| crystal | symmetry | system | method | atomic volume [Å³ per atom] | measured |
|---|---|---|---|---|---|
| Hf3Ti5N8 | P4mm, No. 99 | - | SevenNet-l3i5 (machine-learned potential) | 10.5 | - |
| Si11C | Pm, No. 6 | (001) in-plane biaxial strain of +1% | MACE-MPA-0 (machine-learned potential) | 19.0 | - |
| In2SbBr | P-6m2 | at 3 GPa | PBE+D3(BJ) | 25.4 | - |
| CaZn2P2 | P-3m1 | -2% biaxial strain in the (0001) plane | PBEsol+D3(BJ) | 17.3 | unstrained CaZn2P2 (P-3m1): volume = 19.31 Å³/atom (diffraction) |
| Pt4Ni4GeSi7 | Pm, No. 6 | - | SevenNet-0 (machine-learned potential) | 14.0 | - |
| HfZr3Cr2N6 | P-3m1 | - | MACE-MPA-0 (machine-learned potential) | 11.4 | - |
| WMoS4 | P-6m2 | -1% uniaxial strain along [11-20] | PET-OMAD-S+D3(BJ) (machine-learned potential) | 16.3 | - |
| boron nitride | P-6m2, No. 187 | (0001) in-plane biaxial strain of -0.8% | GFN1-xTB (tight binding) | 9.1 | unstrained BN (F-43m): volume = 5.91 Å³/atom (diffraction) |
| fcc copper | - | - | PBEsol+SOC | 11.4 | volume = 11.81 Å³/atom (diffraction) |
| InAlO3 | P63/mmc, No. 194 | under 6 GPa pressure | PET-OMat-S (machine-learned potential) | 10.9 | - |
| ZrTiSi4 | Amm2, No. 38 | (001) in-plane biaxial strain of +2.4% | GGA-PBEsol | 15.6 | - |
| calcium lanthanum sulfide | I-42d, No. 122 | (001) in-plane biaxial strain of +2% | r²SCAN | 24.2 | - |
| In3P2As | P3m1, No. 156 | (0001) in-plane biaxial strain of -0.75% | PET-OMat-S+D3(BJ) (machine-learned potential) | 26.3 | - |
| Mg3Cd3SeTe5 | P3m1, No. 156 | - | PET-OMat-S (machine-learned potential) | 34.2 | - |
| CaAl2Si2-type BaCd2As2 | P-3m1 | - | PET-OMAD-S (machine-learned potential) | 26.8 | - |
| SbAlN2 | Pmc21, No. 26 | - | PET-OMat-S (machine-learned potential) | 16.8 | - |